Calculated properties

## In3PSb2 in I-4m2
DFT (r2SCAN) results
density ρ: 5.380 g/cm³
mean NN distance: 2.718 Å
a: 4.482 Å
unit-cell parameter c: 19.02 Å
average P-site bond length (4 nearest neighbors): 2.631 Å

## andalusite (Al2SiO5)
DFT (r2SCAN) results
average ε∞: 2.662
static refractive index n(0) averaged over directions: 1.631
expt.: refractive index 1.638 (andalusite, at 589 nm, mean over optical directions)

## Mn2CoIn in F-43m, (111) plane strained biaxially by -1.5%, remaining dimensions unchanged
optPBE-vdW results
remark: not the ground state
calculated bandgap: 0.0 eV

## PbZn3Se4 in P-43m
hybrid DFT (HSE06) results
calculated bandgap: 0.9 eV

## InPO2 in R-3m
DFT (PBEsol) results
cell volume per atom: 14 Å³/atom

## Cd2Zn3S3Se2 in Imm2, +3% biaxial strain in the (010) plane, other dimensions held
DFT (r2SCAN) results
remark: doubtful: two programs disagree under PBEsol
energy difference ΔE with respect to the unstrained lattice: 18.53 meV per atom

## InAl3AsSb3 in P3m1
DFT (r2SCAN) results
cell volume per atom: 29 Å³/atom

## Ba2ZnO2Br2 in C2/m
hybrid DFT (HSE06) results
effective mass of electrons: 0.38 m_0

## GeSi5C2 in Pmm2, +1.2% uniaxial strain along [100]
AM05 results
cell volume per atom: 15 Å³/atom

## Ga2AlAs3 in I-4m2, at 1.5 GPa
BEEF-vdW results
cell volume per atom: 23 Å³/atom

## TaTiSi4 in C2/m
DFT (PBEsol) results
cell volume per atom: 14 Å³/atom

## laitakarite (Bi4Se3) in R-3m, +3% biaxial strain in the (0001) plane
DFT-LDA results
energy difference ΔE with respect to the unstrained lattice: 12.68 meV per atom
average in-plane stress (tensile positive): 2.305 GPa

## K2NiF4-type rubidium tetrafluorozincate
HSEsol+SOC results
cell volume per atom: 16 Å³/atom

## trigonal potassium hexahydridosilicate
r2SCAN+D3(BJ) results
static εr: 6

## Zn3S2Te in R3m
Stillinger-Weber (force field) results
polycrystalline shear modulus in the Voigt-Reuss-Hill approximation: 36.79 GPa
VRH Young's modulus: 98.88 GPa
elastic stiffness c11: 188.5 GPa
elastic stiffness c12: 96.57 GPa
elastic stiffness c13: 68.98 GPa
elastic stiffness c33: 131.1 GPa

## hexagonal diamond Si in P63/mmc, +1.5% shear strain between [1-100] and [0001]
DFT-LDA results
remark: without LO-TO splitting
highest-frequency Γ mode without LO–TO splitting: 507 cm⁻¹
expt.: unstrained Si (4-layer polytype, P63/mmc): highest zone-centre phonon 516 cm⁻¹ (powder, Raman at room temperature)